First-principles data

PBE+rVV10L predicts that hexagonal ordered W₀.₅Mo₀.₅S₂ [P6̄m2, no. 187] has a CBM effective mass of 0.61 m₀.
r²SCAN gives trigonal NiCdO₂ [P3m1, no. 156] (constrained to the CdZnO₂ lattice) a magnetic moment per atom of 0.51 Bohr magnetons per atom.
AM05 predicts that hcp Co [P63/mmc] (remark: without LO-TO splitting) has a highest Γ-point phonon frequency of 273 cm⁻¹.
GGA-PBEsol predicts that rhombohedral ordered MgS₀.₆Se₀.₄ [R3m, no. 160] has a CBM effective mass of 0.22 m₀.
r²SCAN gives hexagonal CdNiCs₆O₂ [P6̄m2, no. 187] a max. atomic spin moment m_s of 1.022 Bohr magnetons.
r2SCAN+rVV10 gives Sn2SbTaO6 [Pmm2] a ΔE_f of -1.80 eV/atom.
PBE+D3(BJ) gives BiNbTe4 [P-6m2] a ρ of 8.075 g/cm^3, a mean distance to the closest neighbouring atom of 2.964 Å, an a-axis lattice constant of 3.671 Å, a lattice parameter c of 14.31 Å and an average distance from the Te site to its 3 nearest neighbors of 2.964 Å.
RPBE gives L10 FePt [P4/mmm] a mean atomic volume of 14.4 Å3/atom. In the lab, it shows a volume of 13.80 Å³/atom (diffraction).
WC predicts that orthorhombic CuAg₂Co [Pmm2, no. 25] (at a pressure of 6 GPa) has a density of states N(E) averaged over approximately E_F ± 0.2 eV of 0.905 states/eV per atom, an electron spin polarization in an energy window around E_F of -65.66 % and a max. atomic spin moment m_s of 1.600 Bohr magnetons.
MACE-MPA-0 (machine-learned potential) predicts that tetragonal Ge₂ZrSnO₆ [P4/mmm, no. 123] has an elastic stiffness coefficient c44 of 38.26 GPa.
LDA predicts that cubic HgCuPt₂ [Fm3̄m, no. 225] (remark: doubtful: it includes the strain energy of another functional's geometry) has a ΔE_f of 0.02 eV/atom.
GGA-PBEsol predicts that triclinic ZrHf₂Si₃N₈ [P1, no. 1] (ε_biax = -2% in the (010) plane) has a calculated energy gap of 2.68 eV.
GGA-PBE predicts that orthorhombic AlIn₂P₂Sb [Imm2, no. 44] (remark: doubtful: it includes the strain energy of another functional's geometry) has a ΔE_f of -0.22 eV/atom.
LDA predicts that monoclinic NiPdGeSi [Pm, no. 6] has a ρ of 8.193 g/cm^3, a mean distance to the closest neighbouring atom of 2.334 Å, an a-axis lattice constant of 5.415 Å, a lattice parameter b of 3.393 Å, a lattice parameter c of 5.865 Å and a conventional-cell β of 90.44 °.
r²SCAN gives HfCoB2 [I-4m2] a density of states N(E) averaged over approximately E_F ± 0.2 eV of 0.674 states/eV per atom.
PET-OMat-S (machine-learned potential) gives monoclinic GaSc₄B₂N₇ [Cm, no. 8] a bulk modulus B of 118 GPa.
GGA-PBEsol gives paraelectric TaLiO₃ (+2% strain along [0001], no Poisson relaxation) a strain energy E_s of 3.705 meV atom⁻¹ and a longitudinal stress in uniaxial tension (+) or compression (−) of 5.543 GPa.
HSE06@PBE gives β-quartz SiO₂ a calculated energy gap of 7.46 eV. As measured, SiO2 (amorphous, fused silica) has a band gap of 8.9 eV.
PET-OMat-S (machine-learned potential) gives orthorhombic CoFeB₂ [Pmn2₁, no. 31] (remark: without LO-TO splitting) a highest Γ-point phonon frequency of 731 cm⁻¹.
GGA-PBEsol gives orthorhombic Ti₂SrBaO₆ [Imm2, no. 44] an a-axis lattice constant of 5.581 Å, a lattice parameter b of 7.845 Å, a lattice parameter c of 5.595 Å, a ρ of 5.649 g/cm^3, a mean distance to the closest neighbouring atom of 2.062 Å and a minimum distance from Ba to its nearest neighbors of 2.736 Å.
PET-OMat-S (machine-learned potential) gives orthorhombic VHf₃N₄ [Imm2, no. 44] a G_Hill of 139.4 GPa, an E_VRH of 355.2 GPa, a Poisson's ratio from the Hill-averaged bulk and shear moduli of 0.274, a v_L (polycrystal) of 6.071 km/s, a transverse acoustic velocity v_T in polycrystalline form of 3.389 km/s and a Debye temperature (elastic) of 505.3 K.
GGA-PBE gives BaH2Cu3V2O10 [C2/m] (-1% biaxial strain in the (010) plane) a mean atomic volume of 11.9 Å3/atom. In experiments on unstrained BaH2Cu3V2O10 (C2/m), the volume is 11.64 Å³/atom (diffraction).
r2SCAN+D3(BJ) gives AgAl [P-6m2] (+1.6% biaxial strain in the (0001) plane) a density of states N(E) averaged over approximately E_F ± 0.2 eV of 0.224 states/eV per atom, an average Fermi velocity of 10.11 10⁵ m/s, a strain energy E_s of 4.596 meV atom⁻¹ and an average in-plane stress (σ_xx + σ_yy)/2 (tensile > 0) of 3.119 GPa.
GGA-PBEsol predicts that a free-standing 2D crystal of MoTe₂ has an electron affinity χ of 3.73 eV.